First-principles data

Calculations on ordered BaTe0.5Se0.5 (Pmmn, no. 59) with HSE06 yield a theoretical band gap Eg of 2.39 eV.
Calculations on SrSc(PO4)2 (C2/m, no. 12) with r2SCAN yield an electric field gradient Vzz at Sr of 5.75 ×10²¹ V/m², an EFG asymmetry parameter η at the Sr site of 0.73, a magnitude of the Sr quadrupole coupling constant of 42.4 MHz, a highest pure quadrupole resonance frequency of strontium of 6.75 MHz, an electric field gradient Vzz at Sc of -3.72 ×10²¹ V/m² and an EFG asymmetry parameter η at the Sc site of 0.39.
Calculations on K2PdBr2Cl2 (Cmmm, no. 65) with HSE06 yield a theoretical smallest valence-to-conduction band separation at the same k-point of 2.52 eV and a theoretical band gap including spin-orbit coupling of 2.47 eV.
Calculations on SrCoIrAs2 (I-4m2, no. 119) with r2SCAN yield a mean atomic volume of 19.5 Å3/atom.
Calculations on Ti2NiPdAu2Al2 (P-4m2) with r2SCAN yield a ⟨V_Bader⟩(Ti) of 9.8 Å³, a ⟨V_Bader⟩(Ni) of 16.4 Å³, a ⟨V_Bader⟩(Pd) of 20.3 Å³, a ⟨V_Bader⟩(Au) of 24.3 Å³ and a ⟨V_Bader⟩(Al) of 8.1 Å³.
With r2SCAN+U, we obtain for Cs2Co2Mo3O12 (P2_12_12_1, no. 19) an average QTAIM charge of Cs of 0.89 e, an average QTAIM charge of Co of 1.53 e, an average QTAIM charge of Mo of 2.73 e and an average QTAIM charge of O of -1.09 e.
With r2SCAN, we obtain for Hf6ZnGa (P4/mmm, no. 123) an interband ε2 averaged over 800–2500 nm of 49.
Calculations on BaCuAs (P-6m2, no. 187) with r2SCAN+rVV10 yield a B/G ratio of 1.53, a vl of 4.25 km/s, a S-wave velocity VS of 2.51 km/s, a Debye velocity of 2.79 km/s, a Debye temperature (ΘD) of 285 K and a κph,min of 0.61 W m-1 K-1.
With r2SCAN, we obtain for Sm3SbO7 (Cmcm, no. 63) an O 2p electron count per atom (filled states) of 5.0 and a centre of gravity of the occupied O 2p states with respect to the top of the valence band of -2.04 eV.
Calculations on BiRhTeO6 (P-31c, no. 163) with HSE06 yield a theoretical smallest valence-to-conduction band separation at the same k-point of 2.71 eV, a theoretical band gap including spin-orbit coupling of 2.36 eV and a theoretical Eg^dir (with SOC) of 2.46 eV.
With r2SCAN, we obtain for Zr8CoNi2 (I4/mmm) a largest magnetic moment from the spin density integrated over an atomic sphere of 1.10 Bohr magnetons.
Calculations on CsTlCoI4 (P2_1/m, no. 11) with r2SCAN+U+rVV10 yield a net spin moment of 0.00 μB per atom.
With r2SCAN, we obtain for Pt3AuBe2 (P4/mmm) an interband ε2 at 3 eV of 11 and an interband ε2 at 5 eV of 5.8.
With r2SCAN, we obtain for La2YAl (P4mm, no. 99) an E_f of -0.21 eV atom⁻¹.
With r2SCAN, we obtain for Sc2ZrGa4 (I4/mmm, no. 139) a magnitude of the Zr quadrupole coupling constant of 56.2 MHz, a highest pure quadrupole resonance frequency of zirconium of 16.9 MHz, an electric field gradient Vzz at Ga of 6.95 ×10²¹ V/m², an EFG asymmetry parameter η at the Ga site of 0.71, a magnitude of the Ga quadrupole coupling constant of 28.7 MHz and a highest pure quadrupole resonance frequency of gallium of 15.5 MHz.
Calculations on Zr4AlC3 (P6_3/mmc, no. 194) with r2SCAN yield a Zr 4d PDOS at EF (states/eV/Zr atom) of 0.28, an Al 3p PDOS at EF (states/eV/Al atom) of 0.17 and a C 2p PDOS at EF (states/eV/C atom) of 0.034.
With r2SCAN, we obtain for Sr2Zn3Ga2 (C2/m, no. 12) an average QTAIM charge of Sr of 1.36 e, an average QTAIM charge of Zn of -0.43 e and an average QTAIM charge of Ga of -0.72 e.
Calculations on V2Mn2Ga (I4mm) with r2SCAN yield a ⟨V_Bader⟩(V) of 12.2 Å³, a ⟨V_Bader⟩(Mn) of 14.7 Å³ and a ⟨V_Bader⟩(Ga) of 16.5 Å³.
Calculations on Hf3Ir2Au3 (P-62m, no. 189) with r2SCAN yield a reflectivity (450 nm) of 48 %, a reflectivity (550 nm) of 47 %, a reflectivity (633 nm) of 55 % and a reflectivity (650 nm) of 55 %.
With r2SCAN, we obtain for BaMg3Ag (P21/m) a Ba 5d PDOS at EF (states/eV/Ba atom) of 0.86 and an Ag 4d PDOS at EF (states/eV/Ag atom) of 0.024.
Calculations on AgV(SO4)2 (R-3, no. 148) with r2SCAN+U yield a net spin moment of 0.17 μB per atom.
Calculations on ZnScGaO4 (Imma, no. 74) with r2SCAN shifted to the HSE06 gap yield an index of refraction along a at a wavelength of 589 nm of 1.96, a real part of the refractive index for E ∥ b at 589 nm of 1.99 and a refractive index along the c axis at 589 nm of 1.96.
With r2SCAN, we obtain for Ti2CuZn3 (Pmm2, no. 25) a net spin moment of 0.15 μB per atom.
With r2SCAN+U+rVV10 shifted to the HSE06 gap, we obtain for Na4MnCl6F (I-4m2, no. 119) a zero-frequency electronic refractive index of 1.70, an optical dielectric constant of 2.90, a real refractive index (589 nm) of 1.84, a double refraction at long wavelengths of 0.140, a birefringence at 589 nm of 0.341 and a direct-transition absorption onset at α = 1 × 10⁴ cm⁻¹ of 1.69 eV.
With r2SCAN+U+rVV10, we obtain for RbCrGe2Cl8 (P-3, no. 147) a dNN(Ge–Cl) of 2.26 Å, a dNN(Cr–Cl) of 2.35 Å and a dNN(Rb–Cl) of 3.36 Å.
Calculations on K3Ta2MoO9 (C2/m) with r2SCAN+U yield an E_f of -2.70 eV atom⁻¹.
Calculations on MnNbS4 (P2/m, no. 10) with r2SCAN+rVV10 yield a dNN(Mn–S) of 2.38 Å and a dNN(Nb–S) of 2.43 Å.
Calculations on Ti6NiGa2 (P-62m, no. 189) with r2SCAN yield a bulk modulus B0 of 128 GPa.
Calculations on CsAgCeBr6 (P-31c) with r2SCAN+rVV10 yield a ⟨V_Bader⟩(Cs) of 39.2 Å³, a ⟨V_Bader⟩(Ag) of 19.6 Å³, a ⟨V_Bader⟩(Ce) of 18.8 Å³ and a ⟨V_Bader⟩(Br) of 39.7 Å³.
With r2SCAN+U, we obtain for Na2YPuO6 (R3) a largest magnetic moment from the spin density integrated over an atomic sphere of 1.25 Bohr magnetons.
With r2SCAN+rVV10, we obtain for K6Pd3Br4Cl8 (Amm2) an energy above the convex hull of 1 meV/atom, a cohesive energy of the solid of 3.23 eV atom⁻¹ and a density of 3.12 g/cc.
When Cr3GeN (P-421m) is measured, the volume is 11.59 Å³/atom (diffraction). Calculations on Cr3GeN (Cmcm) with r2SCAN yield a mean atomic volume of 12.3 Å3/atom.